InGaSe2 (space group R3m) was studied in PBE0@PBE (remark: doubtful: the step to a band edge, which was taken from another method's bands, may not hold here), where its calculated min. direct gap equals 1.223 eV. ZnMg5O6 (space group C2/m) (-3.6% uniaxial deformation along [100], cell otherwise fixed) was studied in HSE06@PBE, where its calculated E_gap equals 5.77 eV. ZrMoO4 (space group P21) (+4.5% uniaxial strain along [001], other dimensions held) was studied in DFT-PBE, where its N(E) within ~0.4 eV of EF equals 0.411 states/eV per atom. Within DFT-PBE, ZrHfSr2O6 (space group P4/mcc) (biaxial ε∥ = -0.75%, (001) plane) is found to have a strain along the (001) plane normal of 0.394 %. Within PET-MAD-S 1.6 (machine-learned potential), Ga2S2Se (space group Imm2) (under biaxial strain of +2.4% in the (100) plane, other dimensions fixed) (remark: without LO-TO splitting) is found to have a highest phonon wavenumber at q = 0 (without LO–TO splitting) of 326 cm⁻¹. Li2CsSb (space group Fm-3m) was studied in DFT-PBEsol, where its electron band mass equals 0.38 mₑ. When unstrained SnO2 (rutile, P42/mnm) is measured, the band gap is 3.6 eV (direct, low temperature). tin dioxide (space group P6_3mc) (biaxial ε∥ = +3%, (0001) plane) was studied in PBE+D3(BJ) (remark: doubtful), where its calculated E_gap equals 0.93 eV. Within MACE-MPA-0 (machine-learned potential), Ga7InP5As3 (space group Cm) is found to have an enthalpy of formation of -0.37 eV/atom. NaCl-type lanthanum arsenide (under biaxial strain of -3% in the (001) plane, other dimensions fixed) was studied in PBEsol+SOC (remark: doubtful), where its N(E) within ~0.2 eV of EF equals 0.123 states/eV per atom. Co6WTa (space group P-6m2) (-3% uniaxial deformation along [0001], cell otherwise fixed) was studied in MS2, where its calculated E_gap equals 0.00 eV. CuCo2 (space group P-3m1) (biaxial ε∥ = -2%, (0001) plane) was studied in MACE-MPA-0 (machine-learned potential), where its strain-induced change in total energy equals 12.55 meV per atom and its average in-plane normal stress (+ tensile, − compressive) equals -9.408 GPa. Within DFT-r2SCAN, InGaSe3 (space group C2/m) is found to have an enthalpy of formation of -0.54 eV/atom. RuSnSr2O6 (space group I4/m) was studied in MACE-MPA-0 (machine-learned potential) (remark: without LO-TO splitting), where its highest phonon wavenumber at q = 0 (without LO–TO splitting) equals 681 cm⁻¹. Within DFT-PBEsol, alpha-bismuth ferrite (5 GPa) is found to have a relative volume variation of -4.043 %. Within HSE06@PBE, SnCaCl4 (space group P4/nmm) (4 GPa) is found to have a calculated min. direct gap of 4.016 eV. Within DFT-PBEsol, Al2GaPAs2 (space group P3m1) (+0.5% axial strain in the [0001] direction) is found to have a frequency of the lowest Γ-point optical mode (negative values denote imaginary frequencies) of 61.44 cm⁻¹. Within DFT-PBEsol, CoLiOSe (space group R3m) (3 GPa) (remark: doubtful) is found to have a hole effective mass (harmonic mean over directions) of 3.125 mₑ. Within rSCAN, manganese phosphorus trisulfide (space group C2/m) is found to have a net spin moment of 0.00 μB per atom. Within DFT-PBEsol, Si2GeO6 (space group C222) (-2% biaxial strain in the (010) plane) is found to have a calculated E_gap of 4.69 eV. Experiment gives LiBr (rock salt, Fm-3m) a band gap of 7.6 eV (mostly low-temperature values). Within PBE0, zinc-blende lithium bromide is found to have a calculated E_gap of 6.93 eV. Measurements on MgTi2O5 (Cmcm) at ambient pressure find a volume of 11.37 Å³/atom (diffraction). Within PET-OMat-S (machine-learned potential), pseudobrookite-type magnesium dititanate (9 GPa) is found to have a mean atomic volume of 11.1 Å³/atom. Within DFT-PBE, ZrAl2CaO6 (space group P4/mmm) is found to have a density of 4.669 g/cm3, an average nearest-neighbor distance of 1.985 angstrom, a unit cell dimension a of 3.675 angstrom, a unit-cell parameter c of 7.406 angstrom and an average Ca-site bond length (12 nearest neighbors) of 2.708 angstrom. LiPSe2 (space group Cc) (+2.4% biaxial strain in the (100) plane) was studied in DFT-PBE, where its unit cell dimension a equals 12.27 angstrom, its b equals 5.703 angstrom, its unit-cell parameter c equals 5.667 angstrom, its density equals 3.552 g/cm3, its average nearest-neighbor distance equals 2.409 angstrom and its shortest bond length from P to its first coordination sphere equals 2.236 angstrom. Measurements on unstrained CdTe (F-43m) find an electron mass of 0.096 m_e (298 K, density-of-states). Within revPBE, wurtzite CdTe (space group P63mc) (+1% biaxial strain in the (0001) plane) is found to have an electron band mass of 0.06 mₑ.